cleavage of the Si–O bond by HF in water for the Si(OH)F2-OSiH3 cluster model of SiO2, associative pathway, 3 additional explicit waters, etchant concentration 1 mol/L by ωB97M-V/SMD//B3LYP-D4 (remark: this method missed its lab check) -> Gibbs free energy of activation ΔG‡ at 25 °C for the greatest climb from the reactants or any previously reached minimum 35.2 kJ mol⁻¹, common logarithm of the transition-state theory (TST) rate per bond per second in 1 molar etchant at 25 °C 6.6, log10 of the dilute-limit bimolecular TST rate constant per bond in M⁻¹ s⁻¹ at 25 °C 6.6
interstitial W in amorphous W36Si14N50, seeded in the largest open-volume sites and relaxed, site-averaged by RPBE on r2SCAN geometries (remark: the same calculation in r2SCAN missed its lab check; a learned potential made the glass; the glass settled further at some sites; other atoms move most in some hops; single hops understate the barrier to diffusion) -> migration barrier of the lowest-energy single hop, relative to its starting site 1.58 eV, E_sol(TS) of the lowest-barrier hop, ref. bulk W 2.29 eV
the reaction acac* + CH3OH* → Hacac* + CH3O* on Rh(111), Hacac: acetylacetone (enol), acac: acetylacetonate by r2SCAN+rVV10//rev-vdW-DF2 (remark: not checked against measurements; the slab's lower magnetic state isn't used) -> reaction energy relative to isolated adsorbed species, without coadsorbate interactions -0.12 eV
molybdenum–xenon neutral-atom pair in isolation, lowest state found, head-on (180° c.m. scattering), c.m. energies by scalar-relativistic CCSD(T) (remark: not checked against measurements; less sure, as one determinant describes the pair poorly) -> minimum internuclear distance at a collision energy of 3 eV 2.227 Å
ZrO2 in the tetragonal P42/nmc structure with Al replacing 6.25% of the cations, charge-balanced by vacancies on 1.56% of the O sites, epitaxial constraint: polar phase (001), biaxial strain +1%, orientation of lowest energy for this phase, 1 SQS, Zr30Al2O63 by DFT-LDA (remark: the same calculation in r2SCAN+rVV10 missed its lab check; the tetragonal cell is distorted, and is tetragonal only on average; functionals disagree widely) -> tr(ε^S)/3 (static, relative) 33.0, clamped out-of-plane static dielectric constant with the c axis lying in the film plane 38.8, lowest principal static κ at fixed strain 20.1, intermediate principal low-frequency dielectric constant at constant strain, ionic plus electronic 36.7, highest principal static relative permittivity at constant strain 42.2
mitrofanovite Pt3Te4 (R-3m), r2SCAN structure by LAK + Boltzmann transport with a constant mean free path (remark: not checked against measurements; without dispersion, so weakly bound layers or chains may lie too far apart) -> Δρ⊥/ρ0 (orbital, averaged over three axes, Bλ = 100 T·nm) 1.2 %, Δρ⊥/ρ0 (orbital, averaged over three axes, Bλ = 1000 T·nm) 43 %, three-axis-averaged longitudinal orbital magnetoresistance at Bλ = 100 T·nm 1.3 %, three-axis-averaged longitudinal orbital magnetoresistance at Bλ = 1000 T·nm 45 %
gaseous OsO2F, name: fluorodioxoosmium by ωB97M-V without VV10//ωB97X-D3(BJ) -> dipole moment 0.24 D
Cl substituting for Si at the coincidence interface of Pnma NiSi(010) with two sheets of graphene, one solute per 1.13 nm² of interface, 4:21 surface-cell match, rotation angle 12.6°, graphene under 2.4% and 1% in-plane strain by rev-vdW-DF2 (remark: not checked against measurements; an idealized interface, with no sites tried inside the graphene; the solute relaxes over 1 Å off that site) -> minimum segregation energy over all sites, relative to a substitutional site in bulk NiSi (negative if bound) -3.32 eV
wurtzite beryllium oxide (#186), nitrogen substituting for oxygen, -1 charge state, 1 × 10²⁰ defects per cm³, excluding scattering by free carriers, isotropic average by HSE06 (partly with r2SCAN force constants) + T-matrix and Boltzmann transport (remark: the same calculation in r2SCAN missed its lab check on dopants that give free carriers; the defect's scattering is probably a little low; the change in the bonds probably reaches beyond the atoms calculated) -> lattice thermal conductivity (T = 300 K, boundary mean free path Λb = 20 nm) 53.6 W/(m·K), lattice thermal conductivity (T = 300 K, boundary mean free path Λb = 100 nm) 144 W/(m·K), lattice thermal conductivity (T = 300 K, boundary mean free path Λb = 1000 nm) 264 W/(m·K)
the gas-phase reaction WCp2H2 + H2O → WCpH2(OH) + CpH by PBE0-D3(BJ) (remark: not checked against measurements; the barrier from the reactants' complex may be much higher) -> single-step enthalpy of the transition state relative to separated reactants at 298 K 160.5 kJ mol⁻¹, activation entropy at 298 K and 1 bar for a single step, relative to separated reactants -152 J/(mol K)
amorphous InGaZnO_x (In/Ga/Zn molar ratio 2/1/3), Ga atom (bonded to 4 O; 3.72 Å from the defect) at an O vacancy holding one H (charge +1; as H on metal; the missing O was bonded to 2 In, 1 Ga and 1 Zn; nearest metals In at 2.1 Å, In at 2.3 Å, Ga at 2.3 Å, Zn at 3.0 Å and Zn at 3.4 Å) by r²SCAN (remark: not checked against measurements; a learned potential made the glass; without the cell's charged background, about 0.2 eV higher per unit of positive charge; with the core hole its sign may differ) -> initial-state Ga 1s binding energy relative to the average for gallium in the defect-free film -0.13 eV, defect-induced initial-state shift in the Ga 1s binding energy of the same atom 0.05 eV
interstitial N in a stack of amorphous SiO2 between TiN(001) electrodes with 1.7 more O per nm², 2.0 Å from the electrode's outer plane at interface 1, 8.6×10¹³ per cm² by HSE (remark: one site in one model; not checked against measurements) -> defect formation energy at the electrode Fermi level, referenced to N2 molecules 0.30 eV
P-doped amorphous SiO2 (PSG) with eight Si atoms for every P atom (simulation cell Si32P4O74), reaction Si-O + HBr → Si-Br + H-O of one molecule with one Si-O bond, single 1.63 Å bond picked for low TS energy, attacked Si 4-fold coordinated by O, leaving O 2-fold coordinated by Si, bond angle at that O 126° by r2SCAN+rVV10 (remark: not checked against measurements; the glass is a bond-switching model) -> reactant complex energy with respect to the isolated molecule and the empty glass -0.38 eV
Ga/Ta co-doped orthorhombic Pbcn Hf0.5Zr0.5O2 with 6.25% Ga and 6.25% Ta on the cation sites, cell and ions relaxed to zero stress, single Hf14Zr14Ga2Ta2O64 SQS cell by r2SCAN+rVV10 -> mean atomic charge of Ga from Bader analysis 2.04 e, mean atomic charge of Hf from Bader analysis 2.73 e, mean atomic charge of Zr from Bader analysis 2.70 e, mean atomic charge of Ta from Bader analysis 3.05 e, mean atomic charge of O from Bader analysis -1.35 e
interstitial Al in amorphous MgSiO3, lowest-energy site per supercell, averaged over supercells by r²SCAN (remark: not checked against measurements; a learned potential made the glass; a charge between them is left out, as it didn't stay on the guest) -> ε(+/3+) − Ev 2.95 eV
gaseous Mo(PhEt)2, name: bis(ethylbenzene)molybdenum by binary-encounter-Bethe (BEB) theory on Hartree-Fock orbitals with an ωB97M-V threshold (remark: not checked against measurements; Hartree-Fock's electronic state may differ from DFT's) -> electron-impact total ionization cross section (TICS) at 8 eV 3.53 Å², electron-impact total ionization cross section (TICS) at 10 eV 5.76 Å², electron-impact total ionization cross section (TICS) at 12 eV 8.42 Å², electron-impact total ionization cross section (TICS) at 15 eV 12.9 Å², electron-impact total ionization cross section (TICS) at 20 eV 21.7 Å², electron-impact total ionization cross section (TICS) at 30 eV 34.4 Å²
the reaction AlHCl2* → AlCl2* + H* on Al-terminated RuAl(100) by harmonic transition-state theory on r2SCAN+rVV10//rev-vdW-DF2 (remark: the same calculation in rev-vdW-DF2 missed its lab check on barriers) -> log10 of the forward rate constant in s⁻¹ at 200 °C -0.1, log10 of the forward rate constant in s⁻¹ at 300 °C 2.3, log10 of the forward rate constant in s⁻¹ at 400 °C 4.1, common logarithm of the rate constant of the back reaction in s⁻¹ per site, at 300 °C and unit coverages 11.1, log10 γ at 300 °C, γ = reaction probability per gas-surface collision 0.0
the reaction SiCl3OC(CH3)(CHC(CH3)(O))* → acac* + SiCl3* on Si-terminated IrSi(011) (axes b < a < c), acac: acetylacetonate by RPBE//rev-vdW-DF2 -> transition-state energy relative to the gas-phase reactant 1.52 eV
GaLi2Rh (#216) by GGA-PBEsol -> a-axis length 5.9153 Å; vs experimental value: a = 6.032 Å
gaseous Si(CF3)4, name: tetrakis(trifluoromethyl)silane by ωB97M-V//ωB97X-D3(BJ) (remark: not checked against measurements) -> negative-ion vertical detachment energy 3.25 eV
amorphous oxide of In and Ga in the atomic ratio 1:1, Ga atom (bonded to 4 O at 1.83 to 1.88 Å), quenched structure 2, no defects by r2SCAN with semicore states (remark: such values missed their lab check; a learned potential made the glass) -> ⁷¹Ga NMR quadrupolar coupling parameter C_Q 15.3 MHz
complex of Zn(C2H5)I with Al(C2H5)I2 formed when Zn(C2H5)2 and AlI3 exchange ligands in the gas phase, singlet state by ωB97X-D3(BJ) -> S_rel (298 K, 1 bar, separated reactants as zero) -169.7 J/(mol K), Zn–I bond length for the shorter additional bond between the two reactants 2.77 Å, bond order (Mayer) of the shorter extra zinc–iodine bond joining the two reactants 0.45, d(Zn–I) of the longer extra bond linking the two reactants 2.78 Å, Mayer bond order of the longer additional Zn-I bond between the two reactants 0.44, Hirshfeld charge of the first reactant fragment -0.02 e
interstitial H in amorphous In-Ga-Zn oxide (In:Ga:Zn = 10:1:1), 177-atom sample no. 7 by r²SCAN (remark: a learned potential made the glass; the activation energy is too high, to judge by measurements) -> long-range migration enthalpy Em from the ground-state site, q = +1 1.31 eV
acid dissociation [Cu(NH3)(H2O)2]⁺(aq) ⇌ [Cu(NH3)(OH)](aq) + H2O + H⁺(aq) by PBE0-D3(BJ)/SMD//B3LYP-D4 with 12 explicit outer waters (remark: the same calculation in ωB97M-V/SMD missed its lab check; the method's mean absolute error on like measurements is 2.2 log units) -> −log Ka at 25 °C 4.5